We ran PET-OMat-S (machine-learned potential) on MoGa4 (space group Immm) (at 4 GPa) and found that its mean atomic volume is 17.0 Å^3/atom. We ran PBE on C1 N3 Ti4 (space group Cmmm) (biaxially strained by -0.5% in the (100) plane) and found that its mean atomic volume is 9.6 Å^3/atom. We ran BLYP on Mo1 Si4 W1 (space group C2/m) and found that its mean atomic volume is 14.4 Å^3/atom. We ran PBEsol on FePt2Co (space group P4/mmm) and found that its mean atomic volume is 13.2 Å^3/atom. We ran PET-OMat-S (machine-learned potential) on Ge1 N6 Si2 Zn3 (space group P31m) (uniaxial [11-20] strain of +0.8%) and found that its mean atomic volume is 11.2 Å^3/atom. When Al1 Ga1 Se3 (space group Cm) is calculated with PBEsol, the mean atomic volume is 22.0 Å^3/atom. We ran PBE on Hf1 O4 Zr1 (space group P-4m2) (biaxially strained by -2% in the (001) plane) and found that its mean atomic volume is 11.0 Å^3/atom. We ran CHGNet 0.3.0 (machine-learned potential) on MgZnO2 (space group P3m1) (-3% biaxial strain in the (10-10) plane) and found that its mean atomic volume is 9.6 Å^3/atom. When Nb2 O8 Ru1 V1 (space group Immm) is calculated with MACE-MPA-0 (machine-learned potential), the mean atomic volume is 11.5 Å^3/atom. As measured, unstrained ZnGeN2 (Pna21) has a volume of 11.40 Å³/atom (diffraction). We ran PBEsol on ZnGeN2 (space group P3m1) (+1.5% biaxial strain in the (0001) plane) and found that its mean atomic volume is 11.8 Å^3/atom. Measurements on NbC (Fm-3m) find a volume of 11.16 Å³/atom (diffraction). We ran r2SCAN+rVV10 on B1 NbC and found that its mean atomic volume is 11.2 Å^3/atom. We ran PBEsol on Li2AsBiO6 (space group R3) and found that its mean atomic volume is 11.0 Å^3/atom. We ran LDA on Al4SbAs2P (space group P-42m) and found that its mean atomic volume is 23.1 Å^3/atom. As measured, unstrained Mo1 P1 (P-6m2) has a volume of 14.35 Å³/atom (diffraction). When Mo1 P1 (space group P63/mmc) (uniaxial [1-100] strain of +1.5%) is calculated with r2SCAN, the mean atomic volume is 14.6 Å^3/atom. We ran PET-OMat-S+D3(BJ) (machine-learned potential) on Na2CaOF2 (space group P4/mmm) (-1% biaxial strain in the (001) plane) and found that its mean atomic volume is 16.2 Å^3/atom. When WReS2Se2 (space group P-6m2) (+0.75% biaxial strain in the (0001) plane) is calculated with optB88-vdW, the mean atomic volume is 19.7 Å^3/atom. We ran CHGNet 0.3.0 (machine-learned potential) on Hf1 O4 V1 (space group Pmn21) and found that its mean atomic volume is 13.0 Å^3/atom. We ran LDA on Cd1 Cl4 Ni1 (space group C2/m) and found that its mean atomic volume is 20.1 Å^3/atom. Experimentally, Ba2 Bi2 Zn1 (Ibam) has a volume of 36.96 Å³/atom (200 K, diffraction). When Ba2 Bi2 Zn1 (space group Ibam) is calculated with PBE, the mean atomic volume is 38.6 Å^3/atom. We ran PBE+D4 on Bi3 Lu4 P1 (space group Pm-3m) and found that its mean atomic volume is 27.4 Å^3/atom. We ran PBE on Ba1 O9 Pb2 Zr3 (space group Amm2) and found that its mean atomic volume is 15.2 Å^3/atom. Measurements on Na4NiTeO6 (P-1) find a volume of 11.50 Å³/atom (293 K, diffraction). We ran PBE+U on Na4NiTeO6 (space group P-1) and found that its mean atomic volume is 11.9 Å^3/atom. When Hf2 N1 (space group P42/mnm) is calculated with PBEsol, the mean atomic volume is 15.0 Å^3/atom. When Al2 Ga3 N5 (space group R3m) (biaxially strained by +0.75% in the (0001) plane) is calculated with PET-OMat-S (machine-learned potential), the mean atomic volume is 11.4 Å^3/atom. Experimentally, unstrained ScB2 (P6/mmm) has a volume of 10.08 Å³/atom (diffraction). We ran PBE on AlB2-type ScB2 (space group P6/mmm) (-1.5% uniaxial strain along [1-100]) and found that its mean atomic volume is 9.9 Å^3/atom. When B1 P2 Sb1 (space group P-3m1) is calculated with rev-vdW-DF2, the mean atomic volume is 17.6 Å^3/atom. When B4 Ga3 In1 O12 (space group R32) (biaxially strained by -2.4% in the (0001) plane) is calculated with MACE-MPA-0+D3(BJ) (machine-learned potential), the mean atomic volume is 9.3 Å^3/atom. We ran PBEsol on Mo1 N3 W2 (space group Imm2) (biaxially strained by +1.2% in the (001) plane) and found that its mean atomic volume is 10.2 Å^3/atom. When Al2 As1 P1 (space group P-4m2) is calculated with PBEsol, the mean atomic volume is 21.7 Å^3/atom. We ran EAM (force field) on Au3 Fe1 (space group C2/m) and found that its mean atomic volume is 15.5 Å^3/atom. We ran LDA on Br1 Cl1 Cs2 I4 Sn1 (space group I4mm) and found that its mean atomic volume is 35.7 Å^3/atom. We ran PBEsol on Ge5 Sn1 (space group P2/m) and found that its mean atomic volume is 24.8 Å^3/atom.